Calculated properties

Compound, Space group, Theory, Remark, Magnetic moment [μB/atom], experiment
tetragonal BeCd3S4, I-42m, r2SCAN, -, 0.00, -
tetragonal AgCo2La2, P4/mbm, r2SCAN, -, 0.00, -
ZrCoBi, F-43m, r2SCAN+rVV10, -, 0.00, -
tetragonal Al8Fe4Y, I4/mmm, r2SCAN, -, 0.54, -
Sc12Co6Al, Im-3, r2SCAN, -, 0.05, -
trigonal Al2Nb3TiC2, P3m1, r2SCAN, -, 0.00, -
GaNb2C MAX phase, -, r2SCAN, -, 0.00, -
Ba4OF6, P42/nmc, r2SCAN, -, 0.00, -
hexagonal AlNb3C2, P63/mmc, PBEsol, -, 0.00, -
monoclinic MoZnSr2O6, P21/c, r2SCAN, -, 0.00, -
monoclinic FeSiO3, C2/c, r2SCAN+U, -, 0.00, -
hexagonal Co7Y2B3, P6/mmm, r2SCAN, -, 0.47, "saturation moment per atom = 0.1767 μB (polycrystal, 4.2 K, magnetisation to 9 T)"
hexagonal AlCu2Nd, P63/mmc, r2SCAN, 4f moments left out; the magnetic order is undecided, 0.07, -
orthorhombic MnP4O12, Pbcn, r2SCAN+U, the magnetic order is undecided, 0.18, -
trigonal AlGeTe3, P-31m, r2SCAN+rVV10, -, 0.00, -
rhombohedral ordered K0.5Na0.5Cl, R-3m, r2SCAN+rVV10, -, 0.00, -
cubic Pb2Rb2S3, I213, r2SCAN+rVV10, -, 0.00, -
tetragonal AlAsO4, I-4, r2SCAN, -, 0.00, -
tr6-CaGe2, -, r2SCAN, -, 0.00, -
MgRh2Si, Fm-3m, r2SCAN, -, 0.00, -
cubic Co4Cu3CaO12, Im-3, r2SCAN, the magnetic order is undecided, 0.05, -
trigonal Co6Mn5Ge, P-3m1, r2SCAN, -, 1.75, -
monoclinic BiSrO3, -, r2SCAN, -, 0.00, -
monoclinic NiCuSr2N2, P21/c, r2SCAN, -, 0.17, -